HfNbCN in P3m1 was studied in SevenNet-l3i5 (machine-learned potential), where its Hill shear modulus equals 133.7 GPa, its VRH Young's modulus equals 348.6 GPa, its C11 equals 470.7 GPa, its C12 equals 206.1 GPa, its C13 equals 195.7 GPa and its C33 equals 521.7 GPa.
IrCuAl3 in P3m1 was studied in PET-OMat-S (machine-learned potential), where its Hill shear modulus equals 73.71 GPa, its VRH Young's modulus equals 186.4 GPa, its C11 equals 225.6 GPa, its C12 equals 93.37 GPa, its C13 equals 66.54 GPa and its C33 equals 284.7 GPa.
Al₃PSb₂ in P3m1 was studied in PET-OMAD-S (machine-learned potential), where its Hill shear modulus equals 29.40 GPa, its VRH Young's modulus equals 75.65 GPa, its C11 equals 102.1 GPa, its C12 equals 39.99 GPa, its C13 equals 32.64 GPa and its C33 equals 116.9 GPa.
CGe₂Si in P-4m2 was studied in PET-OMAD-S (machine-learned potential), where its Hill shear modulus equals 65.56 GPa, its VRH Young's modulus equals 164.2 GPa, its C11 equals 187.3 GPa, its C12 equals 52.07 GPa, its C13 equals 82.84 GPa and its C33 equals 187.5 GPa.
Experiment gives ZnO (P63mc) at ambient pressure a Young's modulus of 129 GPa (approximate, value used for microwire), a C11 of 209 GPa (bulk) and a C12 of 117.7 GPa (300 K). Experiment gives ZnO (hexagonal, P63mc) at ambient pressure a shear modulus of 45 GPa (polycrystal, 293 K). Experiment gives ZnO (zincite, P63mc) at ambient pressure a C13 of 105.1 GPa (single crystal, 298 K). Within PBEsol, wurtzite zinc oxide in P6₃mc (at 12 GPa) is found to have a Hill shear modulus of 28.48 GPa, a VRH Young's modulus of 81.54 GPa, a C11 of 238.0 GPa, a C12 of 185.2 GPa and a C13 of 172.3 GPa.
BPS₄ (boron thiophosphate) in I-4 was studied in PET-OMAD-S (machine-learned potential), where its Hill shear modulus equals 31.23 GPa, its VRH Young's modulus equals 75.40 GPa, its C11 equals 90.12 GPa, its C12 equals 7.53 GPa, its C13 equals 30.07 GPa and its C33 equals 70.76 GPa.
CdSe₂Zn in P-4m2 was studied in PBEsol, where its Hill shear modulus equals 20.63 GPa, its VRH Young's modulus equals 55.34 GPa, its C11 equals 90.62 GPa, its C12 equals 32.16 GPa and its C13 equals 50.15 GPa.
Within PET-OMAD-S (machine-learned potential), ZrCu2In in Fm-3m is found to have a Hill shear modulus of 46.66 GPa, a VRH Young's modulus of 123.9 GPa, a C11 of 157.1 GPa, a C12 of 101.0 GPa, a C44 of 65.62 GPa and a Poisson's ratio νH in the Hill approximation of 0.328.
K₃Na₅S₄ in P-43m was studied in PET-OMAD-S (machine-learned potential) (remark: doubtful: the cell is unstable against strain in DFT), where its Hill shear modulus equals 8.57 GPa, its VRH Young's modulus equals 23.01 GPa, its Poisson's ratio νH in the Hill approximation equals 0.343, its vL (polycrystal) equals 4.393 km/s, its polycrystalline transverse sound velocity equals 2.150 km/s and its θD from the mean sound velocity equals 239.9 K.
Ba₂BrN in C2/m was studied in PET-OMAD-S (machine-learned potential), where its Hill shear modulus equals 17.15 GPa, its VRH Young's modulus equals 44.67 GPa, its frequency of the highest optical mode at Γ in the computed cell equals 332.2 cm^-1, its Poisson's ratio νH in the Hill approximation equals 0.302, its vL (polycrystal) equals 3.356 km/s and its polycrystalline transverse sound velocity equals 1.786 km/s.
Al3BAs4 in P-43m was studied in PBEsol, where its Hill shear modulus equals 48.54 GPa, its VRH Young's modulus equals 121.9 GPa, its frequency of the highest optical mode at Γ in the computed cell equals 527.8 cm^-1, its energy of mixing ΔE_mix (reference states: AlAs and BAs, both in space group F-43m) equals 132.4 meV atom⁻¹, its Poisson's ratio νH in the Hill approximation equals 0.255 and its empirically estimated Vickers hardness equals 7.329 GPa.
CoOs3Al4 in Im-3m was studied in PET-OMAD-S (machine-learned potential), where its Hill shear modulus equals 112.4 GPa, its VRH Young's modulus equals 288.7 GPa, its frequency of the highest optical mode at Γ in the computed cell equals 386.4 cm^-1, its energy of mixing ΔE_mix (reference states: OsAl and CoAl, both in space group Pm-3m) equals 12.35 meV atom⁻¹, its Poisson's ratio νH in the Hill approximation equals 0.284 and its vL (polycrystal) equals 5.624 km/s.
As measured, GaSb (F-43m) at ambient pressure has a shear modulus of 34.2 GPa (isotropic average of measured elastic constants), a Young's modulus of 85 GPa (polycrystal, 298 K), a C11 of 89.7 GPa (single crystal, 298 K, adiabatic) and a C44 of 44.4 GPa. As measured, GaSb (ZnS type, F-43m) at ambient pressure has a C12 of 40.4 GPa (single crystal, adiabatic). Within PBEsol, cubic gallium antimonide (at 1 GPa) is found to have a Hill shear modulus of 32.10 GPa, a VRH Young's modulus of 80.96 GPa, a C11 of 86.21 GPa, a C12 of 41.56 GPa and a C44 of 40.95 GPa.
Experiment gives ZnTe (F-43m) a shear modulus of 23 GPa (polycrystal, 298 K), a Young's modulus of 61.1 GPa, a C11 of 71.3 GPa (cubic), a C12 of 42.3 GPa and a C44 of 31.2 GPa (300 K). ZnTe in F-43m was studied in LDA, where its Hill shear modulus equals 26.29 GPa, its VRH Young's modulus equals 68.11 GPa, its C11 equals 78.32 GPa, its C12 equals 44.13 GPa, its C44 equals 35.07 GPa and its frequency of the highest optical mode at Γ in the computed cell equals 189.7 cm^-1.
Cs₂GeCl₆ (cesium hexachlorogermanate) in Fm-3m was studied in PBEsol, where its Hill shear modulus equals 6.20 GPa, its VRH Young's modulus equals 15.79 GPa, its C11 equals 17.84 GPa, its C12 equals 8.42 GPa and its C44 equals 7.46 GPa.
AgCl₄Rb₃ in Pm-3m was studied in PET-OMAD-S (machine-learned potential), where its Hill shear modulus equals 9.53 GPa, its VRH Young's modulus equals 24.60 GPa, its frequency of the highest optical mode at Γ in the computed cell equals 167.5 cm^-1, its Poisson's ratio νH in the Hill approximation equals 0.291, its vL (polycrystal) equals 3.082 km/s and its polycrystalline transverse sound velocity equals 1.674 km/s.